formula  space group  system  expt.  method  remark  result
MnFeNi  Imm2  -  -  optB88-vdW  doubtful: the run may have ended in a false, metastable or unconverged electronic or spin state  net spin moment 0.10 μB/atom
magnesium orthosilicate (Mg2SiO4)  Cmc2_1  +2.4% biaxial strain in (001), no Poisson relaxation  unstrained Mg2SiO4 (forsterite, Pnma): band gap 8.7 eV (300 K, normal-incidence specular reflectance)  DFT-LDA  -  computed bandgap 4.31 eV
TiPt2Al  Fm-3m  -  -  HSE06 hybrid DFT  without LO-TO splitting  highest Γ-point phonon frequency 276 cm⁻¹
indium bismuthide (InBi)  P4/nmm  -  a = 5.015, c = 4.771 Å (B10)  DFT (PBEsol)  -  lattice parameter a 4.897 Å; length of lattice vector c 4.871 Å; mass density 9.207 g/cm3; mean nearest-neighbour (NN) spacing 3.131 Å
Al4GaP3Se3  Pmm2  -  -  HSE06 hybrid DFT  -  computed bandgap 1.82 eV
BaNiO3  P63mc  +1.5% uniaxial strain along [11-20]  unstrained BaNiO3 (P63mc): volume 13.20 Å³/atom (diffraction)  optB88-vdW  doubtful  volume per atom 13.5 Å3/atom
TlCuTe  P4/nmm  -  -  DFT-LDA  doubtful: it relaxed to a cell whose proportions differ from the given one's by over 8%  CBM effective mass 0.20 m₀
Cd2Mg2SeTe3  R3m  -  -  r2SCAN meta-GGA  -  heat of formation -0.85 eV per atom
HfSi2GeO8  Cmm2  -  -  DFT (PBEsol)  without LO-TO splitting  highest Γ-point phonon frequency 887 cm⁻¹
Rb2AgF3  Immm  -  -  DFT (PBEsol)  doubtful  hole conductivity effective mass (directional harmonic mean) 4.540 m₀
Cu2SiS2Te  Imm2  under 16 GPa pressure  -  HSEsol  -  computed bandgap 1.51 eV
Ir2PdAl3  P4/mmm  on the lattice of Ir2PdGa3  -  r2SCAN meta-GGA  -  computed bandgap 0.00 eV
ZnNiP  I4/mmm  on the lattice of MgNiP  -  DFT (PBEsol)  -  computed bandgap 0.00 eV
LaAlIn2O6  R-3  -  -  r2SCAN meta-GGA  -  low-frequency dielectric constant 13.6
alpha-cristobalite GeO2  P41212  +1% biaxial strain in the (110) plane  unstrained GeO2 (amorphous): refractive index 1.607 (at 589 nm)  HSE06+BSE  -  binding energy of the lowest zero-momentum exciton 0.900 eV; n_BSE(589 nm) 1.768
Sc2NiSb  Amm2  -  -  PET-OMat-S (machine-learned potential)  -  heat of formation -0.65 eV per atom
CdCu3O4  R3m  -  -  DFT (PBEsol)  -  average DOS within approximately ±0.2 eV of the Fermi level 0.939 states/eV per atom
Nb5Fe  P4/mmm  +1.6% biaxial strain in (001), no Poisson relaxation  -  r2SCAN meta-GGA  without LO-TO splitting  highest Γ-point phonon frequency 226 cm⁻¹
LiO8  Cm  under 1.5 GPa pressure  -  r2SCAN meta-GGA  -  computed bandgap 0.00 eV
Sc2FeCuCo4C2  I4/mmm  at 2 GPa  -  DFT (PBEsol)  -  average DOS within approximately ±0.2 eV of the Fermi level 0.589 states/eV per atom
Ba3Lu4O9  R3  -  -  MACE-MPA-0+D3(BJ) (machine-learned potential)  -  heat of formation -3.51 eV per atom
In3Ga2AsSb4  R3m  -2.25% uniaxial strain along [0001]  -  r2SCAN meta-GGA  -  lattice parameter a 4.479 Å; length of lattice vector c 53.40 Å; mass density 5.615 g/cm3; mean nearest-neighbour (NN) spacing 2.655 Å; min. In–1NN distance 2.698 Å; maximum first-shell bond length around indium 2.813 Å
MnCu4In  F-43m  uniaxial strain ∥ [110]: +2%  unstrained MnCu4In (P63mc): ordered moment 4.5 μB (for Mn, at 22 K, by neutron diffraction)  DFT-LDA  -  average DOS within approximately ±0.2 eV of the Fermi level 0.313 states/eV per atom; spin polarization near the Fermi level 36.09 %; largest atomic spin magnetic moment 3.709 μ_B
Cu2ZnSnS2Te2  Fmm2  -  -  DFT-LDA  -  volume per atom 23.0 Å3/atom
YRhTe  F-43m  -1.6% biaxial strain in the (111) plane  -  r2SCAN meta-GGA  -  E_strain 6.758 meV/atom; half-trace of the in-plane stress tensor (compression negative) -2.929 GPa
Sr5SSe4  I4/mmm  under 1 GPa pressure  -  DFT (PBEsol)  -  lowest optical phonon frequency at Γ (imaginary shown as negative) 42.33 cm⁻¹
cuprous selenide (Cu2Se)  Pn-3m  -  -  r2SCAN meta-GGA  -  highest Gamma-point phonon wavenumber of the calculated cell 336.0 cm⁻¹
ScGaN2  Pmn2_1  -  -  r2SCAN meta-GGA  without LO-TO splitting  highest Γ-point phonon frequency 657 cm⁻¹
W3TaGeSi7  P4mm  -  -  vdW-DF3-opt2  -  heat of formation -0.30 eV per atom
Mn4Ni4BiSb3  P-43m  -  -  r2SCAN meta-GGA  -  average DOS within approximately ±0.4 eV of the Fermi level 0.288 states/eV per atom; Voigt–Reuss–Hill shear modulus 52.06 GPa; isotropic Young's modulus in the Voigt–Reuss–Hill (VRH) scheme 134.0 GPa; elastic constant C11 170.5 GPa; elastic constant C12 71.94 GPa; elastic constant C44 53.98 GPa
LuCu4Au  F-43m  -  -  MACE-MPA-0 (machine-learned potential)  -  lowest optical phonon frequency at Γ (imaginary shown as negative) 71.07 cm⁻¹
NbBrCl  P3m1  -  -  DFT-LDA  doubtful: the cells may be in different spin or electronic states, so their differences needn't come from the stated change  heat of formation -1.43 eV per atom